Computed values

[DFT-LDA] potassium hexafluorosilicate (K2SiF6) [Fm-3m], (111) plane strained biaxially by -0.5% (remark: without LO-TO splitting): highest Γ-point phonon frequency = 748 cm^-1 [measured: unstrained K2SiF6 (Fm-3m): highest zone-centre phonon 740 cm⁻¹ (powder, infrared absorption in Nujol mull)]
[MACE-MPA-0 (machine-learned potential)] MgCdZn4O6 [Cm] (remark: without LO-TO splitting): highest Γ-point phonon frequency = 546 cm^-1
[PET-OMat-S (machine-learned potential)] Ga2AlN3 [P3m1] (remark: without LO-TO splitting): highest Γ-point phonon frequency = 736 cm^-1
[DFT-LDA] GaAl2As2Sb [P3m1] (remark: without LO-TO splitting): highest Γ-point phonon frequency = 370 cm^-1
[r2SCAN meta-GGA] cubic barium titanate [Pm-3m], -1.6% uniaxial deformation along [110] (remark: without LO-TO splitting): highest Γ-point phonon frequency = 486 cm^-1 [measured: unstrained BaTiO3 (P4mm): highest zone-centre phonon 519 cm⁻¹ (polycrystal, Raman)]
[PET-OMAD-S (machine-learned potential)] ordered Mg0.5Zn0.5O [R3m], -2.25% biaxial (10-10) strain at constant perpendicular cell length (remark: without LO-TO splitting): highest Γ-point phonon frequency = 573 cm^-1
[SevenNet-l3i5 (machine-learned potential)] silicon carbide (SiC) [R-3m], +0.8% uniaxial deformation along [11-20] (remark: without LO-TO splitting): highest Γ-point phonon frequency = 861 cm^-1 [measured: unstrained SiC (3-layer polytype, F-43m): highest zone-centre phonon 795 cm⁻¹ (Raman)]
[PET-OMat-S (machine-learned potential)] Fe4TeSO12 [Cmmm] (remark: without LO-TO splitting): highest Γ-point phonon frequency = 752 cm^-1
[DFT (PBEsol)] LiLaCdAs2 [Pmmm] (remark: without LO-TO splitting): highest Γ-point phonon frequency = 372 cm^-1
[MACE-MPA-0 (machine-learned potential)] Ir2NiCu [I4/mmm] (remark: without LO-TO splitting): highest Γ-point phonon frequency = 226 cm^-1
[PET-MAD-S 1.6 (machine-learned potential)] ordered Rb0.6Na0.4Br [I4/mmm], constrained to the K3Na2Br5 lattice (remark: without LO-TO splitting): highest Γ-point phonon frequency = 176 cm^-1
[DFT (PBEsol)] Al2Cu [I4/mmm], external pressure of 6 GPa (remark: without LO-TO splitting): highest Γ-point phonon frequency = 308 cm^-1
[DFT (PBEsol)] ordered PbSe0.5S0.5 [P-4m2] (remark: without LO-TO splitting): highest Γ-point phonon frequency = 197 cm^-1
[MACE-MPA-0 (machine-learned potential)] VTaC2 [P-6] (remark: without LO-TO splitting): highest Γ-point phonon frequency = 702 cm^-1
[MACE-MPA-0 (machine-learned potential)] LiSnS3 [P4mm] (remark: without LO-TO splitting): highest Γ-point phonon frequency = 349 cm^-1
[PET-OMat-S+D3(BJ) (machine-learned potential)] ordered Sc0.8In0.2N [C2/m] (remark: without LO-TO splitting): highest Γ-point phonon frequency = 598 cm^-1
[SevenNet-l3i5 (machine-learned potential)] NaLiTe2 [P63/mmc] (remark: without LO-TO splitting): highest Γ-point phonon frequency = 161 cm^-1
[DFT (PBEsol)] InAl2P3 [P3m1], -2.4% biaxial strain in the (0001) plane (remark: without LO-TO splitting): highest Γ-point phonon frequency = 448 cm^-1
[r2SCAN meta-GGA] ScAl3C3 [P63/mmc], +1% uniaxial deformation along [0001] (remark: without LO-TO splitting): highest Γ-point phonon frequency = 806 cm^-1
[DFT (PBE)] tin dioxide (SnO2) [P42/mnm], constrained to the RuO2 lattice (remark: without LO-TO splitting): highest Γ-point phonon frequency = 922 cm^-1 [measured: unstrained SnO2 (rutile, P42/mnm): highest zone-centre phonon 777 cm⁻¹ (single crystal, B2g mode)]
[rVV10] cadmium iodide (CdI2) [R-3m] (remark: without LO-TO splitting): highest Γ-point phonon frequency = 141 cm^-1
[PET-OMat-S (machine-learned potential)] Sb2SeTe2, sheet, +3.6% biaxial strain in its plane (remark: without LO-TO splitting): highest Γ-point phonon frequency = 158 cm^-1
[PET-OMAD-S (machine-learned potential)] BaPb3S2Se2 [R-3m] (remark: without LO-TO splitting): highest Γ-point phonon frequency = 208 cm^-1
[SevenNet-l3i5+D3(BJ) (machine-learned potential)] CdZnO2 [R3m], +1% biaxial strain in the (11-20) plane, other dimensions held (remark: without LO-TO splitting): highest Γ-point phonon frequency = 523 cm^-1
[DFT (PBE)] ordered Sc0.5Ga0.5N [R-3m] (remark: without LO-TO splitting): highest Γ-point phonon frequency = 619 cm^-1
[DFT (PBE)] Cs2SnI6 [Fm-3m], -2% uniaxial strain along [111] (remark: without LO-TO splitting): highest Γ-point phonon frequency = 151 cm^-1
[DFT (PBEsol)] Ga3AlN4 [P-43m], -1% biaxial strain in the (001) plane (remark: without LO-TO splitting): highest Γ-point phonon frequency = 701 cm^-1
[EAM (force field)] hcp aluminum (remark: without LO-TO splitting): highest Γ-point phonon frequency = 290 cm^-1
[r2SCAN meta-GGA] Nb2CuAl [Pmmm], +2% biaxial (001) strain at constant perpendicular cell length (remark: without LO-TO splitting): highest Γ-point phonon frequency = 329 cm^-1
[SevenNet-0 (machine-learned potential)] rock-salt ScN [Fm-3m], +4.5% biaxial strain in the (001) plane, other dimensions held (remark: without LO-TO splitting): highest Γ-point phonon frequency = 215 cm^-1 [measured: ScN (Fm-3m): highest zone-centre phonon 340.7 cm⁻¹ (film, spectroscopic ellipsometry)]
[PBE+D3(BJ)] W3MoS7Se [P3m1], (0001) plane strained biaxially by +1% (remark: without LO-TO splitting): highest Γ-point phonon frequency = 459 cm^-1
[DFT (PBEsol)] lithium fluoride (LiF), -0.8% uniaxial deformation along [001] (remark: without LO-TO splitting): highest Γ-point phonon frequency = 330 cm^-1 [measured: unstrained LiF (Fm-3m): highest zone-centre phonon 305.2 cm⁻¹]